Experimentally, unstrained PtSi (Pnma) has a volume of 14.95 Å³/atom (diffraction). MnP-type PtSi ((001) in-plane biaxial strain of -3.6%) was studied in DFT (PBEsol), where its average volume per atom equals 14.4 Å^3/atom.
Within GFN1-xTB (tight binding), Al$_2$GaP$_3$ (I$\bar{4}$m2) is found to have an isotropic shear modulus μ (Hill approximation) of 36.98 GPa, a VRH-averaged elastic modulus E of 93.69 GPa, a single-crystal elastic constant C11 of 123.4 GPa, a single-crystal elastic constant C12 of 28.12 GPa, a single-crystal elastic constant C13 of 49.89 GPa and a single-crystal elastic constant C33 of 99.61 GPa.